- LaScO₃ (P6̄m2, #187): PBE bulk modulus 109 GPa
- RuIr (P4/mmm, #123): PET-OMAD-S (machine-learned potential) bulk modulus 345 GPa
- BAl₂AsSb₂ (I4̄m2, #119): PET-OMAD-S+D3(BJ) (machine-learned potential) bulk modulus 72 GPa
- AlSb (F4̄3m, #216), [110] axis strained uniaxially by -1.5%: PBEsol bulk modulus 56 GPa; vs observed: unstrained AlSb (F-43m): bulk modulus 58.2 GPa
- Ag₂Ga₃ (P3̄m1, #164): PET-OMat-S (machine-learned potential) bulk modulus 65 GPa
- NaCuSi (P6₃/mmc, #194): PET-MAD-S 1.6 (machine-learned potential) bulk modulus 45 GPa
- Al₃Cu (Pm3̄m, #221): PET-OMAD-S (machine-learned potential) bulk modulus 85 GPa
- ZrTaCN (P4/mmm): PBEsol bulk modulus 303 GPa
- ordered Mg₀.₅Zn₀.₅O (P4̄m2, #115), under biaxial strain of -0.8% in the (100) plane: PBEsol bulk modulus 137 GPa
- Si₄Ge₃C (P4̄3m, #215): PET-OMAD-S (machine-learned potential) bulk modulus 99 GPa
- LiHgAs (F4̄3m, #216): PET-OMat-S (machine-learned potential) bulk modulus 46 GPa
- NbWRhAl (P4mm, #99): PET-OMat-S (machine-learned potential) bulk modulus 190 GPa
- CsRbI2 (P4/mmm): PET-OMAD-S (machine-learned potential) bulk modulus 10 GPa
- Ba (Im3̄m, #229), at 3 gigapascals: PBEsol bulk modulus 16 GPa; vs observed: Ba (Im-3m) at ambient pressure: bulk modulus 10.3 GPa (300 K)
- Ni₂AgSn (Fm3̄m, #225): PBEsol bulk modulus 159 GPa
- ordered YSc₀.₅In₀.₅N₂ (P4mm, #99): PET-OMAD-S (machine-learned potential) bulk modulus 169 GPa
- YAlN₂ (P3m1, #156): PET-MAD-S 1.6 (machine-learned potential) bulk modulus 138 GPa
- LaNbSe₄ (C2/c, #15): SevenNet-0 (machine-learned potential) bulk modulus 47 GPa
- rock-salt CsCl (Fm3̄m, #225): PBE bulk modulus 12 GPa; vs observed: CsCl (CsCl structure, Pm-3m): bulk modulus 18.27 GPa (298 K, from single-crystal elastic constants)
- TiCuAl₂ (P4/mmm, #123): EAM (force field) (remark: doubtful: it relaxed to a cell whose proportions differ from the given one's by over 8%) bulk modulus 78 GPa
- AuPd2In (P-3m1): PET-MAD-S 1.6 (machine-learned potential) bulk modulus 122 GPa
- PdAgSn₂ (P3̄m1, #164): PET-OMat-S (machine-learned potential) bulk modulus 64 GPa
- Ta₂VN₃ (P6̄m2, #187): PET-OMat-S (machine-learned potential) bulk modulus 325 GPa
- B3 ZnO, under biaxial strain of +3% in the (111) plane: PBEsol bulk modulus 123 GPa; vs observed: unstrained ZnO (P63mc): bulk modulus 139.9 GPa (ultrasonics)
- half-Heusler MgNiBi (F-43m): PBEsol bulk modulus 76 GPa
- NbP (I4₁md, #109): PBEsol bulk modulus 204 GPa; vs observed: bulk modulus 207 GPa (synchrotron XRD in a diamond anvil cell)
- BeZnS2 (P3m1): PBE bulk modulus 79 GPa
- B4AsN3 (P-43m): LDA bulk modulus 282 GPa
- In2PAs (P-4m2): PBEsol bulk modulus 60 GPa
- orthorhombic BaBr₂ (Pnma, #62): PBEsol bulk modulus 28 GPa; vs observed: bulk modulus 38.6 GPa
- InGaAl2N4 (P-42m): PET-OMAD-S (machine-learned potential) bulk modulus 174 GPa
- ordered LiI₀.₇₅Br₀.₂₅ (Pm3̄m, #221): PET-OMAD-S (machine-learned potential) bulk modulus 23 GPa